Computed values

- CoFe3 intermetallic in P4/mmm, (1 1 0) surface, t_film = 4.0 Å: PW91 magnetic moment per atom 2.45 Bohr magnetons per atom
- magnesium zinc selenide MgZn2Se3 in P3m1: r²SCAN calculated smallest direct gap 2.114 eV
- CaMgC4 in Cm: PBE lattice parameter a 6.981 Å, b-axis length 3.676 Å, c 6.961 Å
- lead tin sulfide PbSnS2 in P-1, neutral Pb monovacancy, 32-atom host supercell, chemical potentials taken from the elemental phases: PET-OMat-S (machine-learned potential) E_form 1.10 eV
- Cu2Al3 intermetallic in P-3m1, (10-11) surface, t_film = 8.8 Å: PBEsol+D3(BJ) DOS near EF (about ±0.2 eV) 0.381 states/eV per atom
- ordered Sn0.25Ge0.75Te (0 1 0) in Cm, t_film = 4.2 Å: PBEsol CBM depth below vacuum 4.03 eV
- ordered Mg0.125Cd0.375Zn0.5O in P3m1, neutral O monovacancy (site 5 of 8), supercell of 48 atoms: PBE calculated width of the largest electronic gap close to EF 0.386 eV, calculated HOMO-LUMO gap 0.386 eV
- lanthanum copper germanide LaCu2Ge2 in I4/mmm, (1 0 0) surface, t_film = 6.3 Å: PBEsol specific surface energy 1.50 J m⁻²
- Au2In3Sn intermetallic in R3m, (11-20) surface, t_film = 7.0 Å: PBE work function 4.12 eV
- ordered CuIn0.5Al1.5 (1 1 0) in Fmm2, t_film = 8.6 Å: PBE+rVV10L (remark: doubtful: it includes the strain energy of another functional's geometry) specific surface energy 1.05 J m⁻²
- AlP in Imm2, neutral P vacancy, under -1% of biaxial strain in the (110) plane, 32-atom cell, Al-rich: rSCAN (remark: doubtful: it includes the strain energy of another functional's geometry) E_form 3.17 eV
- 6H-SiC in P63mc, P substituting for C (site 1 of 3), 1 in 24: PBE0 calculated width of the largest electronic gap close to EF 2.014 eV, calculated HOMO-LUMO gap 0.000 eV; vs observed: undoped SiC (6H, P63mc): band gap 3.0 eV (UV-Vis-NIR transmission)
- lanthanum silver tantalum oxide LaAgTa2O7 in I-4m2: r²SCAN calculated width of the largest electronic gap close to EF 1.877 eV, calculated HOMO-LUMO gap 1.877 eV
- MgAg2Al intermetallic in Fm-3m, (1 1 0) surface, t_film = 4.6 Å: PBE+D3 work function 4.10 eV
- ordered Ge1.5Si1.5N4 in R3: LAK calculated width of the largest electronic gap close to EF 4.105 eV, calculated HOMO-LUMO gap 4.105 eV
- scandium bismuth iron oxide Sc2BiFeO6 in R3: PBEsol calculated width of the largest electronic gap close to EF 0.868 eV, calculated HOMO-LUMO gap 0.868 eV